Calculated properties

Calculations on LaYScGaC (#25) (2/2 superlattice) with DFT (PBEsol) yield an energy of formation of -0.4 eV per atom. Calculations on intermetallic MnCo3Al2Ga2 (#99) (2/2 superlattice) with DFT-LDA yield a net moment of 0.2 μB per atom. Calculations on ordered InAs0.5P0.5 (#8) with WC (remark: doubtful: it includes the strain energy of another functional's geometry) yield an energy of formation of -0.2 eV per atom. Calculations on Ta3Fe (Cmcm) with r2SCAN meta-GGA yield a density of states within about 0.4 eV of the Fermi level of 0.711 states/eV per atom. With SevenNet-0 (machine-learned potential), we obtain for CrMnAs2 (chromium manganese arsenide) (#31) an energy of formation of -0.3 eV per atom. With DFT (PBEsol), we obtain for Ba2MgZnN (barium magnesium zinc nitride) (#123) a calculated band gap of 0.0 eV. With DFT (PBEsol), we obtain for ScInTeSe (#7) (2/2 superlattice) a calculated band gap of 0.0 eV. Calculations on intermetallic Ti6NbMoCu4 (#47) (2/2 superlattice) with HSE06 hybrid DFT (remark: doubtful: it includes the strain energy of another functional's geometry) yield an energy of formation of 0.0 eV per atom. With MGGAC, we obtain for SnPbO2 (tin lead oxide) (#28) (1/1 superlattice) a calculated band gap of 1.9 eV. Calculations on CuAu-ordered Al0.5Ga0.5N (#115) (1/1 superlattice) with GW (G₀W₀@PBE) yield a calculated band gap of 4.3 eV. With DFT-LDA, we obtain for RhPb2 (Cmce) (remark: doubtful: it includes the strain energy of another functional's geometry) an energy of formation of -0.1 eV per atom. In experiments on CuGaTe2 (I-42d), the formation enthalpy is -168.2 kJ/mol, or -0.4358 eV/atom. Calculations on chalcopyrite CuGaTe2 with r2SCAN meta-GGA yield an energy of formation of -0.4 eV per atom. Calculations on intermetallic FeReAu2Ga4 (#25) (1/1 superlattice) with HSE06 hybrid DFT yield a density of states within about 0.4 eV of the Fermi level of 0.268 states/eV per atom, a spin polarisation near the Fermi level of 2.99 % and a largest spin moment on one atom of 3.004 μB. With r2SCAN meta-GGA, we obtain for Nb2CoIrSi2 (niobium cobalt iridium silicide) (#115) (2/2 superlattice) an energy of formation of -0.7 eV per atom. Calculations on Ta4MnP (tantalum manganese phosphide) (#124) with r2SCAN meta-GGA yield a calculated band gap of 0.0 eV. With PET-OMat-S (machine-learned potential), we obtain for Cs2Cd2SbBi (#99) a shear modulus (Hill average) of 8.51 GPa, a Young's modulus (Hill average) of 21.42 GPa, an elastic constant C11 of 34.03 GPa, an elastic constant C12 of 6.95 GPa, an elastic constant C13 of 8.91 GPa and an elastic constant C33 of 18.93 GPa. With SCAN, we obtain for intermetallic Y3Ru2Cd (#123) (remark: doubtful: the average over energy may be far from the value at the Fermi level itself, and can even change the other way) a density of states within about 0.4 eV of the Fermi level of 0.560 states/eV per atom. Calculations on Ni2Pd2Si (nickel palladium silicide) (#65) (1/1 superlattice) with SOGGA yield a volume of 13 Å³ per atom. Calculations on intermetallic Cr4Ga (#87) with r2SCAN meta-GGA yield a reflectance at 589 nm of 61.73 %, a refractive index at 589 nm of 4.647, a refractive index at 193 nm of 1.458 and an extinction coefficient at 193 nm of 2.026. With rev-vdW-DF2, we obtain for CrMoO4 (chromium molybdenum oxide) (#160) (1/1 superlattice) a volume of 11 Å³ per atom. Calculations on B1 CdO with r2SCAN+D4 yield a median energy of the optical transitions of 5.802 eV. Calculations on intermetallic CoCuAuNi2 (#31) (2/2 superlattice) with DFT (PBEsol) yield a volume of 12 Å³ per atom. In the lab, ScSb (Fm-3m) shows a formation enthalpy of -224 kJ/mol (298 K, direct synthesis calorimetry). Calculations on ScSb (scandium antimonide) (#194) with r2SCAN meta-GGA yield an energy of formation of -1.1 eV per atom. With AFQMC, we obtain for HgCN2 (#166) a cohesive energy of 3.903 eV/atom. Calculations on ordered YSi1.5Ge1.5 (#38) (1/1 superlattice) with AM05 (remark: doubtful: it includes the strain energy of another functional's geometry) yield an energy of formation of -0.5 eV per atom. With PET-OMat-S (machine-learned potential), we obtain for MoNi3Cu4 (P-4m2) a volume of 12 Å³ per atom. Calculations on PuGa2 (P6/mmm) with r2SCAN meta-GGA yield a density of states within about 0.4 eV of the Fermi level of 1.008 states/eV per atom, a spin polarisation near the Fermi level of 48.85 % and a largest spin moment on one atom of 5.329 μB. In experiments on Ni (Fm-3m), a = 3.52 Å (fcc, 298 K) and the density is 8.91 g/cm³ (fcc, 298 K). With DFT (PBEsol), we obtain for face-centered cubic Ni a lattice constant a of 3.463 Å, a density of 9.387 g/cm³, a mean distance to the nearest neighbour of 2.449 Å and a mean distance from Ni to its 12 nearest neighbours of 2.449 Å. In experiments on TiPd (Pm-3m), the volume is 16.08 Å³/atom (diffraction). Calculations on B19 TiPd with EAM (force field) yield a volume of 17 Å³ per atom. With optB86b-vdW, we obtain for ordered CrRuFeIn0.5Ga0.5 (#115) (1/1 superlattice) (remark: doubtful: it includes the strain energy of another functional's geometry) an energy of formation of 0.1 eV per atom. As measured, CuAl (C2/m) has a volume of 14.03 Å³/atom (diffraction). With r2SCAN meta-GGA, we obtain for CuAl (Pm-3m) a volume of 13 Å³ per atom. Calculations on AlInB4 (Pmmm) (1 + 1 superlattice) with LDA (VWN) yield a density of states within about 0.4 eV of the Fermi level of 0.160 states/eV per atom.